First-principles data

InVxP1−xO4 (x = 0.5) [Cmcm], random solid solution; HSE06; computed band gap with SOC 4.63 eV
Si5O(PO4)6 [R-3], B on Si's site, site 6c at 0 0 0.43; HSE06 (remark: further charges may be stable); trap level E_t − E_v (0/-1) 0.78 eV; trap depth E_c − E_t (0/-1) 7.06 eV
Na8GeAs4 [Fd-3m], native Ge interstitial, growth conditions giving the lowest defect formation energy; r2SCAN with HSE06 band edges; formation energy (charge +4, Fermi level at VBM) 0.63 eV; formation energy (charge +3, Fermi level at VBM) 0.02 eV; formation energy (charge +2, Fermi level at VBM) -0.06 eV; formation energy (charge +1, Fermi level at VBM) 0.56 eV; formation energy (charge 0, Fermi level at VBM) 1.19 eV; formation energy (charge -1, Fermi level at VBM) 2.52 eV
HgZn2Se3 [Cc], La-on-Hg substitution; r2SCAN+rVV10 with HSE06 band edges; trap level E_t − E_v (+1/0) 1.43 eV; trap depth E_c − E_t (+1/0) 0.01 eV
2H-WS2, Cr-on-W substitution; r2SCAN+rVV10 with HSE06 band edges; number of unpaired electrons (q = 0) 0.00; number of unpaired electrons (q = -1) 1
ScNiSn [Pnma]; r2SCAN; atomic volume 18 Å^3/atom [experiment: volume 18.03 Å³/atom (diffraction)]
Ga0.75Fe0.25As [F-43m], random alloy; r2SCAN; heat of mixing 22.1 meV per atom; alloy interaction parameter 0.235 eV per shared site; net spin moment m_s 0.00 μB per atom; density 5.20 g/cm3; excess volume relative to Vegard's law 0.9 %
3C-SiC, Mo-on-Si substitution; r2SCAN with HSE06 band edges; number of unpaired electrons (q = +2) 0.00; number of unpaired electrons (q = +1) 1; number of unpaired electrons (q = 0) 2
Wadsley–Roth Nb9VO25, (100) surface plane, half a layer of O termination above NbO2, from the bulk band edges; r2SCAN; IP 7.6 eV
Ag3TaS4 [P-43m], Ti-on-Ta substitution; r2SCAN+rVV10 with HSE06 band edges (remark: further charges may be stable); number of unpaired electrons (q = 0) 1; number of unpaired electrons (q = -1) 0.00
marcasite-type FeP2 [Pnnm], Fe vacancy defect; r2SCAN with HSE06 band edges (remark: further charges may be stable); trap level E_t − E_v (+2/+1) 0.50 eV; trap depth E_c − E_t (+2/+1) 1.07 eV; trap level E_t − E_v (+1/0) 0.67 eV; trap depth E_c − E_t (+1/0) 0.90 eV
half-Heusler ZrNiBi, Fe as a dilute alloying solute; r2SCAN (remark: it replaces Bi); enthalpy of dissolution per solute atom at saturation -1.28 eV; solute relaxation volume -9.0 Å³ per solute atom; impurity moment μ_imp 2.3 Bohr magnetons
BeSiAsP [I212121], Si vacancy defect, growth conditions giving the lowest defect formation energy; r2SCAN with HSE06 band edges (remark: further charges may be stable); formation energy (charge +2, Fermi level at VBM) 1.59 eV; formation energy (charge +1, Fermi level at VBM) 1.78 eV; formation energy (charge 0, Fermi level at VBM) 2.47 eV; formation energy (charge -1, Fermi level at VBM) 4.25 eV; formation energy (charge -2, Fermi level at VBM) 5.64 eV; formation energy (charge -3, Fermi level at VBM) 7.40 eV
Ca2(Se2O5)(SeO3) [P-1], O vacancy defect, 2i site at (0.25, 0.07, 0.96); r2SCAN with HSE06 band edges (remark: further charges may be stable); ZPL position for electron capture by a center of charge +1 2.86 eV; Franck-Condon shift d_FC for capture of an electron by a center of charge +1 1.15 eV; ⟨ħω⟩ (e⁻ capture, initial q = +1) 64 meV; configuration-coordinate crossing-point barrier for electron capture by the +1 charge state 0.63 eV; free-to-bound emission peak (radiative electron capture, initial q = +1) 1.71 eV; PL FWHM (300 K, electron capture, initial charge +1) 0.70 eV
BaSr2AlO4F [I4/mcm], Sr vacancy defect; r2SCAN with HSE06 band edges (remark: further charges may be stable); PL FWHM (300 K, electron capture, initial charge -1) 0.71 eV
Ba2GeSb4S10 [P42/mbc], Eu on Sb's site, site 8h at 0.04 0.84 0; r2SCAN+rVV10 with HSE06 band edges; number of unpaired electrons (q = 0) 6; number of unpaired electrons (q = -1) 7